Formula, Space group, measured, Method, Theoretical band gap [eV]
NOCl, P21/c, -, HSE06 hybrid DFT, 2.78
La2SnSi2, P4/mbm, -, r2SCAN+rVV10, 0.00
BaSnP, P4/nmm, -, TASK, 0.00
Sr3TiNb4O15, Pc, -, DD-r2SCANH with spin-orbit coupling, 4.32
Na2UTeO7, Ama2, -, HSE06 hybrid DFT, 3.87
Mg2CdO3, I4/mmm, -, r2SCAN+rVV10, 1.85
TlGaTe2, I4/mcm, band gap = 1.2 eV (indirect), DD-r2SCANH with spin-orbit coupling, 1.01
paraelectric PbBi2Nb2O9, -, "PbBi2Nb2O9 (Cmc21): optical gap = 2.88 eV (at an unstated temperature, by diffuse reflectance, on a powder)", HSE06 hybrid DFT, 2.39
Sc2(TeO3)3, P21/c, -, an optimally tuned hybrid with spin-orbit coupling, 5.44
ZnInCl3, P1, -, HSE06 hybrid DFT, 3.98
AgCuSnTe3, Cc, -, HSE06 hybrid DFT, 0.23
Al5As3S3, Pmm2, -, evGW0, 2.97
Nb3MoSe8, Pm, -, optB86b-vdW, 0.00
Ac3PbC, Pm-3m, -, r2SCAN meta-GGA, 0.00
Ga3AlN4, Pm, "Al0.25Ga0.75N (alloy, amorphous): optical gap = 4.1 eV (film, from transmission cutoff near 300 nm, UV-visible transmission)", G0W0 with spin-orbit coupling, 4.13
HfS2Cl2, C2/m, -, HSE06 hybrid DFT, 2.59